First-principles data

Crystal; Symmetry; Case; Functional; Remark; Result; experiment
ZnSiN2; P3m1; +1% biaxial strain in the (0001) plane; PBEsol; -; ε⊥ (normal to the (0001) plane) -0.457 %; -
AlB2-type ZrB2; P6/mmm; -; r²SCAN; -; resistivity ρ at 300 K 5 uOhm cm; resistivity = 9.2 μΩ cm (298 K)
ZnHgAs; F-43m; -; PBEsol; doubtful: the cell is unstable against strain in DFT; "elastic constant C11 43.57 GPa; elastic constant C12 68.50 GPa; elastic constant C44 -50.78 GPa"; -
L12 ZrAl3; Pm-3m; -; PBE; -; "DOS within ~0.2 eV of EF 0.458 states/eV per atom; modulus of rigidity (Hill average) 65.86 GPa; polycrystalline Young's modulus (Hill) 163.1 GPa; elastic constant C11 178.5 GPa; elastic constant C12 66.35 GPa; elastic constant C44 73.32 GPa"; ZrAl3 (I4/mmm): Young's modulus = 200 GPa (295 K, Berkovich nanoindentation)
fluorite-type SrF2; -; -; HSE06@PBE; -; calculated bandgap 9.1 eV; -
layered RhLiO2; -; -1% biaxial strain in the (0001) plane; PBE; -; volume 10 Å3/atom; -
HgZn2SSe2; I-4m2; -; PET-OMat-S (machine-learned potential); -; "lowest zone-center optical phonon frequency (negative if imaginary) 32.90 cm-1; directionally averaged lattice thermal conductivity κL at 300 K 1.764 W m⁻¹ K⁻¹; in-plane (⊥ c) lattice thermal conductivity at 300 K 2.100 W m⁻¹ K⁻¹; Tr(κL)/3 at 300 K with zero isotopic mass variance 1.788 W m⁻¹ K⁻¹"; -
SnBa; Cmcm; -; PBE; -; "DOS within ~0.2 eV of EF 0.409 states/eV per atom; Fermi velocity averaged over the Fermi surface 3.444 10⁵ m/s"; -
HfIr3; Pm-3m; +1.2% biaxial strain in the (001) plane; r²SCAN; -; lowest zone-center optical phonon frequency (negative if imaginary) 126.4 cm-1; -
AlB2N2P; I-4m2; -; PBEsol; doubtful; static εr 11; -
C15 Laves phase V2Ta; -; at 2 GPa; SevenNet-l3i5 (machine-learned potential); -; volume 15 Å3/atom; V2Ta (Fd-3m) at ambient pressure: volume = 15.29 Å³/atom (diffraction)
CaMg2N2; P-3m1; -; PBE; -; volume 13 Å3/atom; -
Cu2SnSb; P-6m2; -; vdW-DF-cx; -; heat of formation 0.1 eV per atom; -
LuAsO3; R-3c; -; HSE06@PBE; -; calculated lowest direct bandgap 1.133 eV; -
GaIn2N3; P-3m1; +1% biaxial strain in the (0001) plane; PBEsol; -; lowest zone-center optical phonon frequency (negative if imaginary) 96.25 cm-1; -
rock-salt RbBr; Fm-3m; at 1.5 GPa; PBEsol; without LO-TO splitting; highest Γ-point phonon frequency 105 cm-1; RbBr (Fm-3m): highest zone-centre phonon = 88 cm⁻¹ (film, far-infrared transmission)